DFT results

With r2SCAN meta-GGA, we obtain for Cr6Al2GaB6 (C2/m) (+3% biaxial strain in the (100) plane) a longest distance from Al to its first shell of neighbours of 2.323 Å and a strain normal to the (100) plane of -1.208 %.
Calculations on Zn2SSe (R3m) with PBEsol+D3 yield a calculated band gap of 1.58 eV.
Calculations on tetragonal Cu5Zn4Pb (P4/mmm, No. 123) with DFT (PBEsol) yield a density of states within about 0.2 eV of the Fermi level of 0.285 states/eV per atom, an elastic constant C11 of 134.6 GPa, an elastic constant C12 of 106.4 GPa, an elastic constant C13 of 87.38 GPa, an elastic constant C33 of 140.8 GPa and an elastic constant C44 of -4.93 GPa.
Calculations on tetragonal CdInAlSe4 (I-4, No. 82) with HSE06 hybrid DFT yield an energy of formation of -0.84 eV per atom.
Calculations on cubic Li2RhGa (F-43m, No. 216) with HSE06 hybrid DFT yield a calculated band gap of 0.00 eV.
Calculations on monoclinic FeAg2CuO4 (P2/m, No. 10) (+4.5% [010]/[001] shear strain) with DFT (PBEsol) yield a mean distance to the nearest neighbour of 1.937 Å, a shortest distance from O to its first shell of neighbours of 1.867 Å and a longest distance from O to its first shell of neighbours of 2.144 Å.
Calculations on triclinic Li2YScTe4 (P-1, No. 2) with r2SCAN meta-GGA yield a volume of 27.2 Å³ per atom.
Calculations on orthorhombic ordered Ge0.5Si0.5O2 (Cmmm, No. 65) with r2SCAN meta-GGA yield a volume of 8.5 Å³ per atom.
With HSE06 hybrid DFT, we obtain for monoclinic In3AsS3 (Cm, No. 8) (under biaxial strain of -2.25% in the (010) plane) a longest distance from As to its first shell of neighbours of 2.601 Å and a strain normal to the (010) plane of 0.918 %.
Experimentally, unstrained Sc2O3 (Ia-3) has a band gap of 6.0 eV (approximate). With DD-r2SCANH, we obtain for Sc2O3 (Pbca) (+2.4% biaxial strain in the (100) plane) a calculated smallest direct gap of 6.638 eV.
With SevenNet-0 (machine-learned potential), we obtain for tetragonal V6Zn2N (P4/mmm, No. 123) a shear modulus (Hill average) of 27.06 GPa, a Young's modulus (Hill average) of 77.50 GPa, an elastic constant C11 of 275.9 GPa, an elastic constant C12 of 139.9 GPa, an elastic constant C13 of 161.7 GPa and an elastic constant C33 of 229.0 GPa.
With DFT (PBEsol), we obtain for CuGeSiP3 (Cm) (-2.25% biaxial strain in the (100) plane, other dimensions held) a density of states within about 0.4 eV of the Fermi level of 0.192 states/eV per atom, an energy relative to the unstrained cell of 13.62 meV/atom and a mean in-plane stress, positive in tension of -5.437 GPa.
With HISS, we obtain for monoclinic MgVF6 (Cm, No. 8) a largest spin moment on one atom of 0.828 μB.
Calculations on Zn2CdSnO4 (Imm2) with evGW0@r2SCAN yield a calculated smallest direct gap of 2.354 eV.
Calculations on rhombohedral In4Al3N2As5 (R3m, No. 160) with PET-OMat-S (machine-learned potential) yield a volume of 22.8 Å³ per atom.
Calculations on cubic PtAg3 (Pm-3m, No. 221) with DFT (PBEsol) yield a volume of 16.1 Å³ per atom.
In experiments on TiRh (P4/mmm), the volume is 14.60 Å³/atom (diffraction). Calculations on L10 TiRh with mBEEF yield a volume of 14.6 Å³ per atom.
Calculations on tetragonal TaPdAg (I4mm, No. 107) with RPA@r2SCAN yield an energy of formation of -0.01 eV per atom.
Calculations on tetragonal Pd6IrPt (P4/mmm, No. 123) with DFT-LDA yield a density of states within about 0.2 eV of the Fermi level of 1.751 states/eV per atom.
With MN15-L, we obtain for Ac2HfN2S2 (I4/mmm) a calculated smallest direct gap of 1.396 eV.
Calculations on trigonal Ba3CaHf2S8 (P-3m1, No. 164) with SevenNet-l3i5 (machine-learned potential) yield a volume of 30.2 Å³ per atom.
With WC, we obtain for TlCu2InCl6 (R-3) (remark: doubtful) a hole mass (harmonic mean over directions) of 4.657 m_e.
Calculations on CoIr2Ni3GeSi5 (Pmm2) with rMS-RPBEl yield a net moment of 0.05 μB per atom.
With DFT (PBEsol), we obtain for orthorhombic Pt7AuSn (Imm2, No. 44) an energy of formation of -0.13 eV per atom.
With rev-vdW-DF2, we obtain for hexagonal Te2Se (P63mc, No. 186) (uniaxial strain ∥ [0001]: +3%) a volume of 30.5 Å³ per atom.
Calculations on HgBH5 (C2/c) with DFT (PBEsol) yield a hole mass (harmonic mean over directions) of 0.642 m_e.
Calculations on BeCdSeTe (P-4m2) with HSE06 hybrid DFT yield a calculated smallest direct gap of 2.103 eV.
With SCAN+rVV10, we obtain for In6TeSe2S3 (P3m1) a median energy of the optical transitions of 4.523 eV.
Calculations on NaTiSe4 (P21/c) (+3% biaxial strain in the (010) plane, other dimensions held) with DFT-LDA yield an energy relative to the unstrained cell of 10.11 meV/atom and a mean in-plane stress, positive in tension of 2.180 GPa.
With GFN1-xTB (tight binding), we obtain for orthorhombic GaB3N4 (Imm2, No. 44) (remark: doubtful: it relaxed to a cell whose proportions differ from the given one's by over 8%) a volume of 11.7 Å³ per atom.
With PET-OMAD-S (machine-learned potential), we obtain for tetragonal La2Pd4GaAl3 (P-4m2, No. 115) (uniaxial strain ∥ [001]: -1.2%) an energy relative to the unstrained cell of 0.038 meV/atom and a uniaxial stress, positive in tension of 0.012 GPa.
With SevenNet-l3i5 (machine-learned potential), we obtain for tetragonal CaZn (P4/mmm, No. 123) an energy relative to the Cmcm structure of 14.31 meV/atom.